DFT results

According to MACE-MPA-0 (machine-learned potential), the (100) surface of NpAu2Si2 [I4/mmm] (4.2 Å film) has a γ_surf of 0.96 J/m². According to r²SCAN+D4, a neutral gallium-site vacancy (site 5 of 5) in monoclinic Ga5AlAs2Sb4 [Cm, no. 8] (36-atom cell, from the pure elements) (remark: doubtful) has a defect formation enthalpy ΔHf of 2.11 eV. At the r²SCAN+rVV10 level, a neutral francium-site vacancy in hexagonal FrCoF3 [P6_3/mmc, no. 194] (30-atom cell) shows a M_tot per cell of 19 μ_B and a maximum spin magnetic moment on a single atom of 2.781 μ_B. In experiments on NiMoO4 (C2/m), the ordered moment is 1.62 μB (for Ni, 1.5 K, neutron powder diffraction). According to TM, wolframite-type NiMoO4 [P2/c, no. 13] (remark: not the ground state) has a maximum spin magnetic moment on a single atom of 1.586 μ_B. According to DFT-PBEsol, a (0001)-oriented surface of rhombohedral Mn [R-3m, no. 166] (9.9 Å film) has a density of electronic states g(E) within roughly 0.2 eV on either side of the Fermi level of 1.295 states/eV per atom. At the sX-LDA level, the (001) surface of TlO4Br [Pnma] (7.6 Å film) shows a calculated minimum direct band gap of 4.927 eV. At the DFT-HSE06 level, a neutral potassium interstitial in monoclinic KGeF2Cl [P2_1/m, no. 11] (40-atom cell) shows a calculated widest band gap in the vicinity of the Fermi level of 3.808 eV and a calculated occupied-unoccupied gap of 0.000 eV. According to LDA (VWN), TaCrP [P-62m] has a net magnetic moment μ of 0.00 μB/atom. At the DFT-r2SCAN level, a (1 1 0)-oriented surface of tetragonal HfPd2Au [P4/mmm, no. 123] (7.3 Å film) shows a mean nearest-neighbour distance of 2.748 Å, an extent of the slab's atomic coordinates along the surface normal of 5.069 Å and a shortest interatomic contact of 2.718 Å. Experimentally, undoped Mg0.5Zn0.5Ga2O4 (alloy, Fd-3m) has a band gap of 4.75 eV (optical absorption). According to evGW0@r²SCAN, neutral zinc on the magnesium site in rhombohedral ordered Mg0.5Zn0.5Ga2O4 [R3m, no. 160] (56-atom cell) has a calculated widest band gap in the vicinity of the Fermi level of 4.562 eV and a calculated occupied-unoccupied gap of 4.562 eV. At the DFT-HSE06 level, a (11-20)-oriented surface of trigonal WCuAl [P3_112, no. 151] (8.8 Å film) shows an electron work function of 4.41 eV. At the PBEsol+D3(BJ) level, rhombohedral Sr4MgIn3 [R-3m, no. 166] shows a density of electronic states g(E) within roughly 0.4 eV on either side of the Fermi level of 0.640 states/eV per atom.